Computed values

DFT-PBEsol run on ZrTi2N3 (I4/mmm) finished: lattice parameter along the a axis = 3.077 angstrom, lattice parameter c = 13.01 angstrom, density = 6.173 g/cm^3, average nearest-neighbor distance = 2.085 angstrom, minimum distance from Zr to its nearest neighbors = 2.176 angstrom, distance from zirconium to the furthest atom in its first coordination sphere = 2.212 angstrom
DFT-PBEsol run on TaVO5 (#6) (remark: doubtful) finished: calculated band gap = 0.88 eV
PET-OMat-S (machine-learned potential) run on HfSiC2 (#156) finished: bulk elastic modulus = 161 GPa
DFT-PBEsol run on PbSn4S5 (I4/mmm), +1% uniaxial strain along [001] finished: lattice parameter along the a axis = 4.078 angstrom, lattice parameter c = 29.16 angstrom, density = 5.770 g/cm^3, average nearest-neighbor distance = 2.855 angstrom, minimum distance from S to its nearest neighbors = 2.840 angstrom, distance from sulfur to the furthest atom in its first coordination sphere = 2.992 angstrom [experiment: unstrained PbSn4S5 (montesite): density = 5.66 g/cm³ (natural, massive; species status uncertain)]
PBEsol0 run on Sn2Ge2SSe3 (Pm), -3% biaxial strain in the (001) plane finished: calculated band gap = 1.03 eV
DFT-PBEsol run on Zr3HfO8 (#115), -1.5% equibiaxial strain in (110) finished: lattice parameter along the a axis = 3.559 angstrom, lattice parameter c = 10.17 angstrom, density = 7.479 g/cm^3, average nearest-neighbor distance = 2.071 angstrom, minimum distance from O to its nearest neighbors = 2.071 angstrom, distance from oxygen to the furthest atom in its first coordination sphere = 2.072 angstrom
vdW-DF-C09 run on Pd3Pt5 (#139), fixed Ni5Pd3 cell finished: average DOS within approximately ±0.2 eV of the Fermi level = 1.404 states/eV per atom
DFT (LDA) run on lead chloride, two-dimensional (2D) nanosheet, fixed PbBr2 cell finished: calculated minimum vertical band gap = 3.453 eV
SevenNet-0 (machine-learned potential) run on NbZr2GeO8 (#25) finished: ΔEf = -2.59 eV per atom
DFT-PBEsol run on In2GaN3 (#156) finished: bulk elastic modulus = 147 GPa
DFT-PBE run on RuNbO4 (#65), shear strain of +0.75% between the [001] and [010] directions finished: magnetic moment per atom = 0.17 μ_B/atom
DFT-PBEsol run on Ti2CO (#166), +1% equibiaxial strain in (11-20) finished: lattice parameter along the a axis = 3.024 angstrom, lattice parameter c = 15.17 angstrom, density = 5.176 g/cm^3, average nearest-neighbor distance = 2.115 angstrom, minimum distance from C to its nearest neighbors = 2.083 angstrom, distance from carbon to the furthest atom in its first coordination sphere = 2.093 angstrom
DFT-PBEsol run on Ba2ScNbO6 (#123), under uniaxial strain of +2% in the [110] direction finished: calculated minimum vertical band gap = 0.578 eV
DFT-HSE06 run on ZrTi3O8 (#115) finished: calculated band gap = 3.48 eV
DFT-PBE run on GeSiO4 (#82) (remark: doubtful) finished: mh* (harmonic average over directions) = 5.491 m₀
DFT (LDA) run on Sn2ZrTiO6 (#99) (remark: without LO-TO splitting) finished: maximum zone-center phonon frequency (no LO-TO splitting) = 845 cm^-1
HSE06@PBE run on SnSi3C4 (#215), -3.6% strain along [111], no Poisson relaxation finished: calculated minimum vertical band gap = 2.378 eV
DFT-PBEsol run on TiNiSb (#216) finished: lattice parameter along the a axis = 5.872 angstrom, density = 7.489 g/cm^3, average nearest-neighbor distance = 2.543 angstrom [experiment: a = 5.872 Å (diffraction)]
DFT-PBE run on PbCdS2 (P3m1), at 4 GPa finished: calculated minimum vertical band gap = 1.851 eV
PBE+D3(BJ) run on ScNbP2I2 (#6) finished: lowest zone-centre optic mode frequency (negative when imaginary) = 75.95 cm^-1
DFT-HSE06 run on WMoS2Te2 (#187), pressure: 6 GPa (remark: doubtful: the step to a band edge, which was taken from another method's bands, may not hold here) finished: calculated band gap = 0.31 eV
PET-OMAD-S (machine-learned potential) run on YSc2In2N5 (Amm2) finished: isotropic shear modulus μ (Hill approximation) = 111.2 GPa, VRH Young's modulus = 275.8 GPa, highest zone-center phonon frequency of the computed cell = 605.7 cm^-1, ΔE relative to the I4mm configuration = -0.248 meV per atom, Poisson's ratio (Hill) = 0.240, vL (polycrystal) = 7.130 km/s
PBE+D3(BJ) run on MoReS4 (#164) finished: mean atomic volume = 17.0 A^3/atom
PBE0@PBE run on Cs2ClBr (#99), (001)-plane biaxial strain: -1.5%, cell clamped out of plane finished: calculated minimum vertical band gap = 6.427 eV
DFT-PBE run on Pb2SnSe2Te (#71) finished: ΔEf = -0.46 eV per atom
WC run on VSSe, two-dimensional (2D) nanosheet finished: electron work function = 5.18 eV
DFT-PBE run on K2AgBi (Cmcm), -1.5% uniaxial strain along [100] finished: lattice parameter along the a axis = 10.62 angstrom, lattice parameter b = 8.500 angstrom, lattice parameter c = 6.484 angstrom, density = 4.481 g/cm^3, average nearest-neighbor distance = 3.215 angstrom, minimum distance from Bi to its nearest neighbors = 2.822 angstrom
DFT-PBEsol run on MoPt2 (#71) finished: distance from molybdenum to the furthest atom in its first coordination sphere = 2.781 angstrom
HSE06@PBE run on Al4SbAs3 (#215), +1.5% equibiaxial strain in (001) finished: calculated minimum vertical band gap = 1.228 eV
MACE-MPA-0 (machine-learned potential) run on Li2TaNbO6 (#5), +1.5% strain along [010], no Poisson relaxation finished: ΔE vs. the undeformed cell = 1.619 meV per atom, σ (uniaxial, tension positive) = 2.720 GPa
DFT (LDA) run on TiSiC2 (#156) finished: mh* (harmonic average over directions) = 1.528 m₀
DFT-PBEsol run on YScInN3 (#107), (100)-plane biaxial strain: +2%, cell clamped out of plane (remark: without LO-TO splitting) finished: maximum zone-center phonon frequency (no LO-TO splitting) = 551 cm^-1